compound & space group & system & experimental value & theory & remark & result \\
\hline
RbInSiO4 & P63 & - & - & MACE-MPA-0 (machine-learned potential) & - & energy of formation -2.31 eV/atom \\
InTe & - & free-standing 2D crystal & - & PBE0@PBE & - & computed smallest direct gap 2.642 eV \\
HfZrO4 & I-4m2 & - & - & AM05 & - & computed smallest direct gap 4.165 eV \\
MnAu & C2/m & -0.5% (100) biaxial strain & unstrained MnAu (body-centred tetragonal, c/a < 1, P4/mmm): ordered moment 4.2 μB (for Mn) & DFT-PBEsol & - & density of states within about 0.4 eV of the Fermi level 0.770 states/eV per atom; largest spin moment on one atom 3.450 μB \\
ordered GaSe0.5S0.5 & P3m1 & -4.5% biaxial strain parallel to (0001), zero out-of-plane strain & - & HSE06@PBE & - & computed smallest direct gap 2.916 eV \\
RbCsAu6S4 & Cm & - & - & DFT-PBE & - & mean distance from the Cs site to its 12 nearest neighbours 3.854 Å \\
Cs2Mn3N2Se & P6/mmm & - & - & DFT-PBE & not the ground state & density of states within about 0.2 eV of the Fermi level 0.472 states/eV per atom; spin polarisation near the Fermi level -47.26 % \\
2H-ScCuO2 & - & +2.4% (10-10) biaxial strain & unstrained ScCuO2 (P63/mmc): a = 3.216, c = 11.409 Å (11 K, diffraction) & DFT-PBEsol & - & lattice constant c 11.55 Å; density 4.526 g/cm³; mean distance to the nearest neighbour 1.910 Å; shortest distance from O to its first shell of neighbours 1.845 Å; longest distance from O to its first shell of neighbours 1.845 Å; strain normal to the (10-10) plane -1.915 % \\
Li2NbOsS6 & R-3 & pressure: 8 GPa & - & DFT-PBEsol & - & volume 15.5 Å³/atom \\
CaCu5 & P6/mmm & - & - & DFT-PBEsol & - & density of states at the Fermi level 0.426 states/eV per atom \\
montroydite (HgO) & Pnma & - & a = 6.612, b = 5.52, c = 3.521 Å (on the paper's own axes), density 11.209 g/cm³ (montroydite, calculated from X-ray cell) & PBE+D3(BJ) & - & lattice constant a 6.715 Å; lattice constant b 5.573 Å; lattice constant c 3.620 Å; density 10.62 g/cm³ \\
Nb2Cu & P4/mmm & - & - & revPBE & doubtful: it includes the strain energy of another functional's geometry & energy of formation 0.63 eV/atom \\
FeNbO3 & Cmcm & - & - & PBE+U & - & volume 11.8 Å³/atom \\
H2ZnO2 & - & free-standing 2D crystal & - & PET-OMat-S (machine-learned potential) & without LO-TO splitting & top optical phonon 3787 cm-1 \\
MoOs2Al & Fm-3m & - & - & DFT (LDA) & - & energy of formation -0.14 eV/atom \\
La11Ni4In9 & Cmmm & +2.25% shear deformation between [001] and [010] & - & DFT-PBEsol & - & mean distance to the nearest neighbour 2.979 Å; shortest distance from In to its first shell of neighbours 2.938 Å; longest distance from In to its first shell of neighbours 3.781 Å \\
HfWTi2Si4 & Pm & - & - & SevenNet-l3i5 (machine-learned potential) & - & volume 15.3 Å³/atom \\
YInN2 & P3m1 & - & - & DFT-PBEsol & doubtful & mean electron mass 0.18 m_e \\
Sn3SSe2 & P-3m1 & - & - & DFT-PBE & - & volume 26.7 Å³/atom \\
Cu4Al3 & C2/m & +2% biaxial strain in the (001) plane & - & PET-OMat-S (machine-learned potential) & - & volume 13.3 Å³/atom \\
TiCr2Ge6 & C222 & -4.5% (001) biaxial strain & - & DFT-PBE & - & net moment 0.22 μB/atom \\
HfTi4Al2N7 & R3m & - & - & MACE-MPA-0 (machine-learned potential) & - & shear modulus (Hill average) 133.1 GPa; Young's modulus (Hill average) 336.0 GPa; elastic constant C11 392.8 GPa; elastic constant C12 146.7 GPa; elastic constant C13 145.4 GPa; elastic constant C33 463.9 GPa \\
RbLiBi2O4 & C2 & - & - & DFT-PBE & - & volume 20.9 Å³/atom \\
Ba2ZrTiO6 & P4mm & input geometry with Cm symmetry & - & GW (G0W0@PBE) & - & computed smallest direct gap 3.968 eV \\